First-principles data

We ran r²SCAN on tetragonal Be$_4$O$_5$Zn (I$\bar{4}$m2) and found that its volumetric mass density is 3.92 g/cm3 and its cohesive energy of the solid is 5.73 eV/atom.
We ran GGA-PBE on monoclinic Br$_4$Nb (C2/m) and found that its net magnetic moment μ is 0.0 Bohr magnetons per atom.
When cubic GaLiMg$_2$ (Fm$\bar{3}$m) is calculated with GGA-PBE, the net magnetic moment μ is 0.0 Bohr magnetons per atom.
When CaThTa2O8 (P2) is calculated with r²SCAN, the ΔE$_f$ is -3.5 eV/atom.
When orthorhombic F$_4$IrO (C222$_1$) is calculated with r2SCAN+rVV10, the largest local moment is 0.89 μ_B, the magnetisation μ$_{0M}$ is 0.00 T and the energy advantage of parallel spin alignment over the best alternative arrangement is -178.6 meV per magnetic atom.
We ran r2SCAN+rVV10 on cubic Cl$_6$KOs (F$\bar{4}$3m) and found that its ΔE$_f$ is -1.1 eV/atom.
Experiment gives Sr3NiIrO6 (R-3c) an ordered moment of 1.5 μB (rhombohedral chain structure (K4CdCl6-type), for Ni, 2 K, neutron powder diffraction). We ran r²SCAN on Sr3NiIrO6 (R-3c) (remark: the magnetic order is undecided) and found that its largest local moment is 1.64 μ_B and its magnetisation μ$_{0M}$ is 0.24 T.
When Eu2Be3SiP2 (P3m1) is calculated with r²SCAN, the B$_0$ is 74 GPa.
When tetragonal MnNaO$_4$Sb (P4/nmm) is calculated with r2SCAN+U, the volumetric mass density is 4.84 g/cm3 and the energy relative to competing phases is 146 meV/atom.
We ran r2SCAN+rVV10 on Hf5Sn2Te2Se10 (Pm) and found that its net magnetic moment μ is 0.0 Bohr magnetons per atom.
We ran r2SCAN+U on LiMnVO4F (P-1) and found that its largest local moment is 3.33 μ_B, its magnetisation μ$_{0M}$ is 0.00 T and its energy advantage of parallel spin alignment over the best alternative arrangement is -28 meV per magnetic atom.
When tetragonal Cu$_3$Ru$_2$ScZn$_4$ (P4/mmm) is calculated with r²SCAN, the volume is 14 Å3/atom.
We ran HSEsol on NaAgTe (Pnma) and found that its volume is 24 Å3/atom.
When orthorhombic O$_2$PdRb$_2$ (Immm) is calculated with GGA-PBE, the volumetric mass density is 5.49 g/cm3 and the cohesive energy of the solid is 3.24 eV/atom.
Experimentally, CoHO2 (P63/mmc) has a volume of 7.77 Å³/atom (diffraction). When rhombohedral CoHO$_2$ (R$\bar{3}$m) is calculated with r2SCAN+U, the volume is 8 Å3/atom.
As measured, MnO3Ti (R3c) has an ordered moment of 3.9 μB (for Mn, 2 K, neutron diffraction). We ran r2SCAN+U on MnO$_3$Ti-II and found that its largest local moment is 4.17 μ_B and its energy advantage of parallel spin alignment over the best alternative arrangement is -21 meV per magnetic atom.
In experiments on Cl2K2O6 (monoclinic, P21/m), the density is 2.32 g/cm³. When monoclinic Cl$_2$K$_2$O$_6$ (P2$_1$/m) is calculated with r²SCAN, the volumetric mass density is 2.39 g/cm3, the energy relative to competing phases is 163 meV/atom and the cohesive energy of the solid is 2.88 eV/atom.
We ran r²SCAN on Ba2LuNbO6 (Fm-3m) and found that its volume is 15 Å3/atom.
When tetragonal CdInKP$_2$ (I$\bar{4}$m2) is calculated with r²SCAN, the net magnetic moment μ is 0.0 Bohr magnetons per atom.
When Ni4Zn (I4/m) is calculated with r²SCAN, the net magnetic moment μ is 0.4 Bohr magnetons per atom.
We ran HSE06 on tetragonal CoF$_3$He (I4/mcm) and found that its calculated minimum direct band gap is 4.08 eV and its volumetric mass density is 3.56 g/cm3.
We ran r2SCAN+U+rVV10 on triclinic Br$_3$Cl$_6$K$_3$Mo$_2$ (P1) and found that its volumetric mass density is 3.21 g/cm3 and its energy relative to competing phases is 38 meV/atom.
When orthorhombic Hf$_2$O$_6$RaSr (Cmmm) is calculated with r²SCAN, the electronic contribution to the dielectric constant is 4.25, the lowest optical phonon frequency ω$_{opt}$(Γ) is 44 cm⁻¹ and the highest zone-centre phonon wavenumber with the longitudinal-optical (LO) correction is 820 cm⁻¹.
We ran r²SCAN on monoclinic BBrMg$_2$N$_2$ (C2/m) and found that its ΔE$_f$ is -1.2 eV/atom.